We ran r2SCAN meta-GGA on the vanadium nickel hydride V2NiH6 (Cm) and found that its largest atom-resolved magnetic moment is 1.35 μ_B, its saturation magnetic polarisation Js is 0.00 T and its absolute value of the spin polarization at EF is 0.00 %.
When the cobalt palladium selenide CoPd3Se (P21) is calculated with r2SCAN meta-GGA, the largest atom-resolved magnetic moment is 1.88 μ_B, the saturation magnetic polarisation Js is 0.00 T, the absolute value of the spin polarization at EF is 0.00 % and the energy gain of the FM state over the most stable alternative spin configuration is -23 meV per magnetic atom.
We ran r²SCAN+U+rVV10 on manganese dibromide (MnBr2) (R-3m) and found that its largest atom-resolved magnetic moment is 4.57 μ_B, its saturation magnetic polarisation Js is 0.00 T and its energy gain of the FM state over the most stable alternative spin configuration is -1 meV per magnetic atom. When MnBr2 (trigonal, P-3m1) is measured, the ordered moment is 5 μB (for Mn, 1.35 K).
When the strontium copper oxide SrCu4O3 (Pmma) is calculated with r2SCAN meta-GGA, the largest atom-resolved magnetic moment is 0.51 μ_B, the saturation magnetic polarisation Js is 0.00 T, the absolute value of the spin polarization at EF is 0.00 % and the energy gain of the FM state over the most stable alternative spin configuration is -96 meV per magnetic atom.
We ran r²SCAN+U on BaFe2TiO6 (C2/c) and found that its largest atom-resolved magnetic moment is 3.73 μ_B, its saturation magnetic polarisation Js is 0.00 T and its energy gain of the FM state over the most stable alternative spin configuration is -168 meV per magnetic atom.
When the manganese aluminum silicide Mn5Al2Si3 (P4/mmm) is calculated with r2SCAN meta-GGA (remark: the magnetic order is undecided), the largest atom-resolved magnetic moment is 2.76 μ_B, the saturation magnetic polarisation Js is 0.00 T, the absolute value of the spin polarization at EF is 0.00 % and the energy gain of the FM state over the most stable alternative spin configuration is -37 meV per magnetic atom.
We ran r²SCAN+U on Mo2O3 (R-3c) and found that its largest atom-resolved magnetic moment is 1.71 μ_B, its saturation magnetic polarisation Js is 0.00 T and its energy gain of the FM state over the most stable alternative spin configuration is -344 meV per magnetic atom.
When BaCu4O5 (C2/m) is calculated with r2SCAN meta-GGA, the largest atom-resolved magnetic moment is 0.59 μ_B and the saturation magnetic polarisation Js is 0.00 T.
We ran r2SCAN meta-GGA on SrRuO3 (Pnma) and found that its largest atom-resolved magnetic moment is 1.13 μ_B, its saturation magnetic polarisation Js is 0.38 T, its absolute value of the spin polarization at EF is 100 % and its energy gain of the FM state over the most stable alternative spin configuration is 81 meV per magnetic atom. Experiment gives it an ordered moment of 1.4 μB (for Ru, neutron powder diffraction) and a saturation magnetisation of 0.25 T (orthorhombic, 0 K).
We ran r2SCAN meta-GGA on Ni6Pd8In intermetallic (Cmmm) (remark: the magnetic order is undecided) and found that its largest atom-resolved magnetic moment is 1.04 μ_B, its saturation magnetic polarisation Js is 0.34 T, its absolute value of the spin polarization at EF is 65 % and its energy gain of the FM state over the most stable alternative spin configuration is 0.0 meV per magnetic atom.
When the neodymium titanium vanadium oxide Nd2TiVO6 (C2/c) is calculated with r2SCAN meta-GGA (remark: 4f moments left out), the largest atom-resolved magnetic moment is 1.85 μ_B, the saturation magnetic polarisation Js is 0.00 T and the energy gain of the FM state over the most stable alternative spin configuration is -55 meV per magnetic atom.
We ran r2SCAN meta-GGA on GdAsO3 (P63/mmc) and found that its largest atom-resolved magnetic moment is 6.87 μ_B, its saturation magnetic polarisation Js is 0.00 T and its energy gain of the FM state over the most stable alternative spin configuration is -3 meV per magnetic atom.